Simulation summary

When Sn2C3 [R3m] is calculated with LDA, the density of states within about 0.2 eV of the Fermi level is 0.147 states/eV per atom.
We ran LDA on beta-InSe [P63/mmc] and found that its volume is 28.1 Å³/atom.
We ran PBEsol on ordered Zr0.5Ti0.5O2 [P-4m2] (at 3 GPa) (remark: without LO-TO splitting) and found that its highest zone-center phonon frequency is 686 cm-1. In experiments on Zr0.5Ti0.5O2 (alloy, Pbcn) at ambient pressure, the highest zone-centre phonon is 799 cm⁻¹ (Raman spectroscopy).
We ran LDA on Al2TeSe [P3m1] and found that its hole mass (harmonic mean over directions) is 0.302 m_e.
When ordered AlP0.875Sb0.125 [Cm] is calculated with PBE+D3(BJ), the hole mass (harmonic mean over directions) is 0.329 m_e.
When NiTlCs2F6 [Fm-3m] is calculated with PBE+U, the lattice constant a is 9.006 Å.
When ordered Hf0.5Zr0.5O2 [P-4m2] (at 3 GPa) is calculated with vdW-DF-C09, the calculated smallest direct gap is 4.233 eV.
When Ta3ZrSi2 [Pmc21] (+3% biaxial strain in the (001) plane) is calculated with optB88-vdW, the calculated band gap is 0.00 eV.
We ran PBE on Ti2NbVSe8 [Pmmm] and found that its net magnetic moment is 0.11 μB/atom.
When Pt2Fe15Gd2B3 [R-3m] is calculated with PBE+U, the lattice constant a is 8.778 Å and the lattice constant c is 12.65 Å.
When ordered InP0.5As0.5 [P3m1] is calculated with RPBE, the volume is 29.1 Å³/atom.
We ran PBEsol on ordered Sc0.25Ga0.5Al0.25N [P-42m] and found that its volume is 11.8 Å³/atom.
When Cu2LaGe2 [I4/mmm] is calculated with PBE, the volume is 18.5 Å³/atom.
When Hg3S2Se [I-4m2] (on the lattice of Cd3S2Se) is calculated with PET-OMat-S (machine-learned potential), the shear modulus (Hill average) is 15.09 GPa, the Young's modulus (Hill average) is 41.37 GPa, the elastic constant C11 is 80.51 GPa, the elastic constant C12 is 31.30 GPa, the elastic constant C13 is 48.41 GPa and the elastic constant C33 is 64.31 GPa.
When hcp Re [P63/mmc] (-0.75% biaxial strain in the (0001) plane) is calculated with PET-OMAD-S (machine-learned potential), the lowest optical phonon at the zone centre (negative if imaginary) is 115.8 cm⁻¹.
We ran PBE on Ga [I-43d] (+1.5% uniaxial strain along [110]) (remark: doubtful) and found that its energy relative to the unstrained cell is 0.069 meV/atom.